DFT results

| Crystal | Symmetry | System | Functional | Computed Eg [eV] | measured |
|---|---|---|---|---|---|
| AlB2-type ZrB2 | P6/mmm | - | DFT (PBE) | 0.00 | - |
| orthorhombic CaCdS2O8(010) slab | Amm2 | 10.4 Å thick film | vdW-DF2 | 3.58 | - |
| monoclinic intermetallic AuAl(010) slab | P21/m | 5.2 Å thick film | DFT (LDA) | 0.00 | bulk AuAl (monoclinic B31, P21/m): band gap = 0 eV (metallic, no gap) |
| rhombohedral MgHgS2 (magnesium mercury sulfide) | R3m | - | HSE06@PBE | 1.61 | - |
| MgSn5O6 (magnesium tin oxide) | - | two-dimensional structure | DFT (PBEsol) | 2.59 | - |
| wurtzite CdTe | P63mc | - | HSE06@PBE | 1.29 | CdTe (P63mc): band gap = 1.47 eV (film, UV-Vis absorption) |
| GaAlN2 | Cm | (010) surface, 6.3 Å film | HSE06@PBE | 3.60 | - |
| rhombohedral Cd2SSe(11-20) slab | R-3m | 5.9 Å thick film | DFT (r2SCAN) | 0.00 | - |
| α-quartz silicon(IV) oxide(0001) slab | P3121 | 12.7 Å thick film | HSE06+D3(BJ) | 5.55 | bulk SiO2 (quartz, P3121): band gap = 9.0 eV (approximate) |
| W3Mo2 | C2/m | (100) surface, 6.4 Å film | DFT (r2SCAN) | 0.00 | - |
| Sn2Si2S2Te3Se3 | - | two-dimensional structure | HSE03 | 0.00 | - |
| rhombohedral bismuth triselenide | - | two-dimensional structure, 1-layer | PBE+D3 | 0.93 | Bi2Se3 (tetradymite-type layered, R-3m): optical gap = 0.63 eV (few layers, film, 3 layers, optical absorption) |